Computed values

Compound & Symmetry & System & Functional & Remark & Result & experimental value \\
\hline
SnPd₅Se₂ & I4/mmm & freestanding sheet, 2L & DFT-LDA & - & density of states within about 0.2 eV of the Fermi energy 0.460 states/eV per atom & - \\
ScLu₃H₄O₄Se₄ & Cm & - & BEEF-vdW & doubtful: it includes the strain energy of another functional's geometry & formation energy -1.9 eV/atom & - \\
Pt₂TaSSe₅ & Cm & freestanding sheet, number of layers: 1 & DFT-LDA & doubtful & workfunction 4.6 eV & - \\
LaGa3 & P63/mmc & neutral La vacancy, 24-atom cell, Ga-rich & vdW-DF3-opt2 & doubtful: it includes the strain energy of another functional's geometry & energy of formation 1.4 eV & - \\
ZnNiY₂O₆(112̄0) surface & R3̄ & film 5.4 angstroms in thickness & r2SCAN+rVV10 & - & surface formation energy 1.5 J m⁻² & - \\
AgCo₄Se₈(001) surface & F4̄3m & film 5.0 angstroms in thickness & DFT (r2SCAN) & - & average nearest-neighbor distance ⟨dNN⟩ 2.288 Å; film thickness measured between the outermost atomic centers 2.933 Å; closest atom–atom distance 2.242 Å & - \\
Co₂W & Fd3̄m & - & PBEsol+DMFT & - & long-time d-shell moment in the paramagnet (maximum over sites) 0.330 Bohr magnetons; largest instantaneous d-shell magnetic moment 1.514 Bohr magnetons; mass enhancement factor 1.431 & - \\
Sc4ZrNi5 & P4/mmm & (101) surface, 12.2 Å film & HSE12s & - & density of states within about 0.2 eV of the Fermi energy 0.571 states/eV per atom & - \\
ordered CrIn₂Se₃.₅S₀.₅ & Cm & - & hybrid DFT (HSE06) & doubtful: it includes the strain energy of another functional's geometry & formation energy -0.7 eV/atom & - \\
Pt₅Ru(110) surface & P4/mmm & film 7.7 angstroms in thickness & vdW-DF-C09 & - & density of states within about 0.2 eV of the Fermi energy 1.412 states/eV per atom & - \\
WMoSTe3 & P21/m & sheet, 2 layers & r2SCAN+rVV10 & - & spectral absorptance of the suspended film at a wavelength of 589 nm 20.78 %; spectral absorptance of the suspended film at a wavelength of 193 nm 18.41 % & - \\
TaP(100) surface & I4₁md & film 9.9 angstroms in thickness & DFT-LDA & - & computed electronic band gap 0.0 eV & bulk TaP (I41md): band gap 0 eV (metallic, no gap) \\
ilmenite SnZnO₃(112̄0) surface & - & film 10.6 angstroms in thickness & hybrid DFT (HSE06) & - & average nearest-neighbor distance ⟨dNN⟩ 1.998 Å; film thickness measured between the outermost atomic centers 9.906 Å; closest atom–atom distance 1.944 Å & - \\
cubic Laves phase Al₂La & - & Cd substituting for Al, on 1 of 32 sublattice sites & r2SCAN-L & doubtful: it includes the strain energy of another functional's geometry & substitutional energy 0.4 eV & - \\
Sc₅GeS₅(010) surface & C2/m & film 7.8 angstroms in thickness & r2SCAN+D3(BJ)-ATM & - & surface formation energy 0.8 J m⁻² & - \\
Sn₃Pd₄ScBa₂ & P4̄m2 & neutral Sc-on-Sn antisite defect (5-fold site), supercell of 30 atoms & DFT (PBEsol) & - & density of states within about 0.4 eV of the Fermi energy 0.638 states/eV per atom & - \\